tetragonal BaSnF4 by MACE-MPA-0+D3(BJ) (machine-learned potential) → cell volume per atom 18 Å^3/atom
alpha-NiS (space group #194), (11-20) surface plane, 5.1 Å thick film by PBEsol → surface energy σ 0.7 J m⁻²
ordered Mg0.5Zn0.5O (space group #166), (10-10) surface plane, 3.5 Å thick film by HSE06@PBE → electron affinity χ 3.9 eV
ordered Cd0.5Zn0.5S0.5Se0.5 (space group #156) by PBEsol → theoretical widest gap in the density of states around E_F 0.738 eV, theoretical energy separation between the highest filled and lowest empty states 0.738 eV; vs expt.: Cd0.5Zn0.5S0.5Se0.5 (wurtzite, P63mc): band gap 2.43 eV (film, 300 K, optical transmission)
Ag-Cd-Sn compound Ag2CdSn (space group #11) by PBE → minimum distance between any two atoms 2.946 angstrom
lithium beryllium phosphide (LiBeP) (space group #129) by PBE → theoretical direct gap E_g,dir 1.594 eV
ordered MoSSe0.5Te0.5, Fe atom occupying a Mo lattice site (next to 3 S, 2 Se and 1 Te) in a sheet, dopant: Fe, 8.33% by PBE (remark: doubtful) → electron affinity χ 4.0 eV
Na3LiBr3Cl (space group R3m) by PBE → E_form -1.6 eV/atom
ordered Hf0.5Zr0.5C (space group #166), N atom occupying a C lattice site, sublattice concentration 1/14 by revPBE (remark: doubtful: it includes the strain energy of another functional's geometry) → substitution energy E_sub -2.1 eV
WSSe (space group P-3m1), sheet, 1 layer by SCAN (remark: doubtful) → E_vac − E_VBM 5.2 eV
BiSbTe3 (space group P2/m) by r²SCAN+rVV10 (remark: doubtful: it includes the strain energy of another functional's geometry) → E_form -0.2 eV/atom
Ga5AlN4P2 (space group P3m1), neutral Ga vacancy (site 2 of 5), 36-atom cell by PBE → average outward displacement of the defect's nearest neighbors 0.251 angstrom, max. displacement of host atoms 0.298 angstrom
cesium magnesium titanium bromide (Cs2MgTiBr6) (space group #164) by PET-OMat-S (machine-learned potential) → E_form -1.7 eV/atom
NbAsO5 (space group #129) by PBE → static k value 14
TiNiGe2 (space group Pmn21) by PBEsol → cell parameter a 3.872 angstrom, length of lattice vector b 5.763 angstrom, lattice parameter c 5.131 angstrom, ρ_calc 7.304 g/cm^3, average nearest-neighbor distance 2.443 angstrom, minimum distance between any two atoms 2.402 angstrom
TeSe3 (space group #65) by rev-vdW-DF2 → cell volume per atom 25 Å^3/atom
ZrTa3C4 (space group Pm-3m), neutral Ta vacancy, 32-atom cell, from the pure elements by PBE (remark: doubtful: it includes the strain energy of another functional's geometry) → defect formation enthalpy ΔH_f 4.5 eV
alpha-cristobalite GeO2 (space group #92), (001) surface plane, 9.0 Å thick film by PBEsol → average nearest-neighbor distance 1.741 angstrom, slab thickness between the outermost nuclei 8.376 angstrom, minimum distance between any two atoms 1.654 angstrom
rock-salt SnSe (space group Fm-3m), neutral Se vacancy, 32-atom cell by PBEsol → average outward displacement of the defect's nearest neighbors -0.178 angstrom, max. displacement of host atoms 0.404 angstrom
Zn3GeO4 (space group R3m), neutral Zn vacancy (3-fold site), 32-atom cell by rev-vdW-DF2 → average outward displacement of the defect's nearest neighbors 0.056 angstrom, max. displacement of host atoms 1.706 angstrom
tungsten ruthenium oxide (WRuO4) (space group #65), (100) surface plane, 6.8 Å thick film by PBE → density of electronic states g(E) within roughly 0.2 eV on either side of the Fermi level 0.673 states/eV per atom
MgO, (110) film, about 14 Å thick, with Ni for the outermost Mg by PBE → average nearest-neighbor distance 2.067 angstrom, vertical distance between the top and bottom atoms 11.87 angstrom, nearest-neighbour separation between a substitutional atom and the host film 2.021 angstrom
SbSI (space group #62) by PET-OMat-S+D3(BJ) (machine-learned potential) → E_form -0.5 eV/atom; vs expt.: SbSI (phase not stated): formation enthalpy -25.4 kcal/mol, or -0.367 eV/atom (vapour pressure measurement)
Pt-Ni-Al compound Pt3NiAl6 (space group #156), Hg atom occupying an Al lattice site (site 1 of 6), dopant: Hg, 4.17% by r2SCAN → density of electronic states g(E) within roughly 0.4 eV on either side of the Fermi level 0.209 states/eV per atom
ordered In0.5Ga0.5Se (space group #160), sheet, 1 layer thick by PBE+D3(BJ) → E_form -0.4 eV/atom
Cu, (111) surface plane, 10.3 Å thick film by PBE (remark: doubtful: it includes the strain energy of another functional's geometry) → surface energy σ 1.3 J m⁻²; vs expt.: Cu (Fm-3m): mean surface energy 1.65 J/m² (solid-vapour)
Ni-In-Bi compound Ni3In2Bi2 (space group #12), (001) surface plane, 10.2 Å thick film by PBEsol → density of electronic states g(E) within roughly 0.2 eV on either side of the Fermi level 0.496 states/eV per atom
Mn-Co compound MnCo (space group #187), (11-20) surface plane, 4.9 Å thick film by PBEsol (remark: doubtful) → WF 4.6 eV
beta-LiGaO2, (100) surface plane, 5.4 Å thick film by PBEsol → electron affinity χ 2.6 eV
wurtzite InP (space group P63mc), (10-10) surface, 7.2 Å film by PBEsol → average nearest-neighbor distance 2.491 angstrom, slab thickness between the outermost nuclei 5.373 angstrom, minimum distance between any two atoms 2.453 angstrom
Sc-Au compound ScAu2, (001) film, about 13 Å thick, with lithium in place of the outermost gold by PBE → average nearest-neighbor distance 2.918 angstrom, vertical distance between the top and bottom atoms 12.71 angstrom, nearest-neighbour separation between a substitutional atom and the host film 3.257 angstrom
Ag-Cu-Sn compound AgCu2Sn (space group #31) by PET-OMAD-S (machine-learned potential) → cell volume per atom 15 Å^3/atom